Simulation summary

When ZrPdCo2Si4 [Pm] (at 8 GPa) is calculated with DFT (LDA), the electronic DOS in a window of about ±0.2 eV centered on the Fermi energy is 0.404 states/eV per atom.

We ran PW91 on orthorhombic TiVO4 [Cmmm, No. 65] (under uniaxial strain of +0.5% in the [001] direction) and found that its electronic DOS in a window of about ±0.2 eV centered on the Fermi energy is 0.491 states/eV per atom, its spin polarization near E_F is 97.01 % and its highest spin magnetic moment among all atomic sites is 0.913 μ_B.

When WC [Cmcm] (-3.6% uniaxial strain along [100]) is calculated with DFT (PBEsol), the electronic DOS in a window of about ±0.2 eV centered on the Fermi energy is 0.407 states/eV per atom, the mean magnitude of the group velocity on the Fermi surface is 7.485 10⁵ m/s, the energy relative to the unstrained structure is 24.14 meV per atom and the uniaxial stress σ (positive in tension) is -19.48 GPa.

We ran DFT (LDA) on tetragonal ScCu2 [I4/mmm, No. 139] (at 5 GPa) and found that its electronic DOS in a window of about ±0.2 eV centered on the Fermi energy is 0.382 states/eV per atom and its mean magnitude of the group velocity on the Fermi surface is 5.043 10⁵ m/s.

When NiHg4 [Im-3m] is calculated with rev-vdW-DF2, the electronic DOS in a window of about ±0.2 eV centered on the Fermi energy is 0.245 states/eV per atom.

We ran DFT (PBEsol) on rhombohedral bismuth ferrite [R3c, No. 161] (-1% isotropic strain within the (0001) plane) (remark: not the ground state) and found that its electronic DOS in a window of about ±0.2 eV centered on the Fermi energy is 0.580 states/eV per atom, its spin polarization near E_F is -63.96 %, its highest spin magnetic moment among all atomic sites is 2.540 μ_B, its energy relative to the unstrained structure is 1.873 meV per atom and its average in-plane normal stress (+ tensile, − compressive) is -2.707 GPa. In experiments on unstrained BiFeO3 (rhombohedrally distorted perovskite, R3c), the ordered moment is 4.11 μB (single crystal, for Fe).

We ran PBE+D3(BJ) on hexagonal NbWS4 [P-6m2, No. 187] ((0001) biaxial strain, ε_∥ = +3%, ε_⊥ = 0) and found that its electronic DOS in a window of about ±0.2 eV centered on the Fermi energy is 0.461 states/eV per atom, its energy relative to the unstrained structure is 25.46 meV per atom and its average in-plane normal stress (+ tensile, − compressive) is 7.385 GPa.

When tetragonal LaYbTi2O6 [P4/mmm, No. 123] is calculated with DFT (r2SCAN), the electronic DOS in a window of about ±0.2 eV centered on the Fermi energy is 0.261 states/eV per atom.

When tetragonal ScZrRu3Ni3 [P-4m2, No. 115] (under uniaxial strain of +1.6% in the [110] direction) is calculated with LDA (VWN), the electronic DOS in a window of about ±0.2 eV centered on the Fermi energy is 1.001 states/eV per atom.

When La3Sc [Imm2] (-1.2% uniaxial strain along [010]) is calculated with DFT (LDA) (remark: doubtful: the average over energy may be far from the value at the Fermi level itself, and can even change the other way), the electronic DOS in a window of about ±0.2 eV centered on the Fermi energy is 1.853 states/eV per atom.

We ran r²SCAN+rVV10 on orthorhombic Pt3AlPb2I2 [Imm2, No. 44] and found that its electronic DOS in a window of about ±0.2 eV centered on the Fermi energy is 0.361 states/eV per atom.

We ran DFT (PBEsol) on tetragonal RuIrCo2 [P4/mmm, No. 123] and found that its electronic DOS in a window of about ±0.2 eV centered on the Fermi energy is 1.267 states/eV per atom, its mean magnitude of the group velocity on the Fermi surface is 3.993 10⁵ m/s, its spin polarization near E_F is 0.05 %, its highest spin magnetic moment among all atomic sites is 0.760 μ_B, its orientationally averaged unscreened plasma frequency is 7.569 eV and its Drude plasma frequency for light polarized in the basal plane is 7.601 eV.

We ran DFT (PBE) on rhombohedral Hf2ZrTi2N5 [R-3m, No. 166] (under uniaxial strain of -0.75% in the [0001] direction) and found that its electronic DOS in a window of about ±0.2 eV centered on the Fermi energy is 0.392 states/eV per atom, its energy relative to the unstrained structure is 0.689 meV per atom and its uniaxial stress σ (positive in tension) is -2.531 GPa.

When tetragonal Zr2PtAg [P4/mmm, No. 123] is calculated with PBEsol+SOC, the electronic DOS in a window of about ±0.2 eV centered on the Fermi energy is 0.999 states/eV per atom and the mean magnitude of the group velocity on the Fermi surface is 3.669 10⁵ m/s.

When tetragonal Ba2NbSnO6 [P4/mmm, No. 123] (+0.8% isotropic strain within the (110) plane) is calculated with revTPSS (remark: doubtful), the electronic DOS in a window of about ±0.2 eV centered on the Fermi energy is 0.127 states/eV per atom.

We ran DFT (r2SCAN) on osbornite (titanium nitride) and found that its electronic DOS in a window of about ±0.2 eV centered on the Fermi energy is 0.407 states/eV per atom, its mean magnitude of the group velocity on the Fermi surface is 7.313 10⁵ m/s, its G_Hill is 202.8 GPa, its Young's modulus (Voigt–Reuss–Hill average) is 495.8 GPa, its c11 is 619.3 GPa and its c12 is 136.3 GPa. In experiments on it, the shear modulus is 210 GPa (polycrystal, 298 K), the Young's modulus is 350 GPa, the C11 is 631 GPa (cubic) and the C12 is 165 GPa (cubic).